Simulation summary

SOGGA gives Sr$_{2}$Ca$_{2}$Mg$_{2}$AsP$_{3}$ in Cm a V/N of 24.4 A^3/atom. r2SCAN predicts that Ti3ZnGa3Ge2 in P-62m has a formation energy of -0.28 eV per atom. r2SCAN gives CsPbBiBr$_{6}$ in P312 a V/N of 44.9 A^3/atom. SevenNet-0 (machine-learned potential) gives Sr$_{3}$CoO$_{6}$ in C2/m a lowest optical phonon frequency at Γ (imaginary shown as negative) of 45.93 1/cm. r2SCAN gives wurtzite ZnTe in P63mc (-0.75% biaxial strain in the (10-10) plane) (remark: without LO-TO splitting) a highest Γ-point phonon frequency of 181 1/cm. Measurements on unstrained ZnTe (F-43m) find a highest zone-centre phonon of 176.8 cm⁻¹ (inelastic neutron scattering at room temperature). r2SCAN predicts that LaScCN$_{2}$O$_{2}$ in P3m1 has a formation energy of -2.26 eV per atom. LAK gives RuPtGa2 in P4/mmm a theoretical band gap of 0.00 eV. r2SCAN predicts that CaYPt$_{2}$ in P4/mmm (+0.75% uniaxial strain along [001]) (remark: doubtful) has a Fermi velocity averaged over the Fermi surface of 7.137 10⁵ m/s. PBEsol gives TaNbGe$_{2}$Si$_{2}$ in Amm2 a formation energy of -0.41 eV per atom. r2SCAN gives CdZn3Te4 in P-4m2 (-1.6% biaxial strain in the (001) plane) a lattice constant a of 4.320 Å, a unit-cell edge length c of 12.74 Å, a ρ of 5.721 g/cc, a mean nearest-neighbour (NN) spacing of 2.664 Å, a shortest bond length from Cd to its first coordination sphere of 2.805 Å and a largest Cd–ligand distance in the first coordination shell of 2.805 Å. r2SCAN predicts that AgAl$_{3}$Sb$_{2}$Te$_{2}$ in P$\bar{4}$m2 has a V/N of 30.1 A^3/atom. r2SCAN predicts that LiAg3I4 in I-42m (+3% biaxial strain in the (001) plane) has an E(ε) − E(0) of 2.562 meV atom⁻¹ and a mean in-plane stress σ$_{∥}$ (positive = tensile) of 0.381 GPa. HSE06 gives Sr$_{3}$CaGa$_{2}$ in P4/mmm a density of electronic states g(E) within roughly 0.2 eV on either side of the Fermi level of 0.547 states/eV per atom, a G$_{Hill}$ of 16.06 GPa, a VRH Young's modulus of 38.40 GPa, a second-order elastic constant C$_{11}$ of 40.06 GPa, a second-order elastic constant C$_{12}$ of 14.05 GPa and a second-order elastic constant C$_{13}$ of 14.14 GPa. PET-OMat-S (machine-learned potential) gives Co$_{2}$STe in P$\bar{4}$m2 a formation energy of -0.19 eV per atom. MACE-MPA-0+D3(BJ) (machine-learned potential) predicts that BaSr$_{2}$NiO$_{4}$ in C2/c (at 2.5 GPa) has a V/N of 16.2 A^3/atom. PET-OMat-S (machine-learned potential) predicts that Mo2IrSi3 in P4/mmm has a G$_{Hill}$ of 58.18 GPa, a VRH Young's modulus of 160.1 GPa, a second-order elastic constant C$_{11}$ of 273.7 GPa, a second-order elastic constant C$_{12}$ of 200.8 GPa, a second-order elastic constant C$_{13}$ of 166.3 GPa and a second-order elastic constant C$_{33}$ of 317.2 GPa. PBEsol gives Cr$_{2}$MoFe in Fm$\bar{3}$m (on the lattice of V2MoFe) a total magnetic moment per atom of 0.53 μB/atom. HSEsol predicts that PbCdSe2 in P4/nmm has a theoretical band gap of 0.41 eV. PBEsol gives Hf$_{6}$O in P$\bar{3}$1m (on the lattice of Ti6O) (remark: without LO-TO splitting) a highest Γ-point phonon frequency of 613 1/cm. r2SCAN gives Ga$_{3}$P$_{2}$As in I$\bar{4}$m2 (-3% biaxial strain in the (001) plane) a lowest optical phonon frequency at Γ (imaginary shown as negative) of 84.95 1/cm. vdW-DF2 predicts that Ga4As2BiP in I-4 (+1.6% biaxial strain in the (110) plane) has a theoretical band gap of 0.00 eV. HSE06 predicts that B2 IrAl (-2.25% uniaxial strain along [001]) has a lowest optical phonon frequency at Γ (imaginary shown as negative) of 298.8 1/cm. SCAN predicts that CaPtSiGe$_{2}$ in I4mm (+2.4% biaxial strain in the (110) plane) has a V/N of 19.1 A^3/atom. PBEsol predicts that Mg$_{3}$Zn$_{2}$O$_{5}$ in C2/m has a lowest optical phonon frequency at Γ (imaginary shown as negative) of 134.3 1/cm.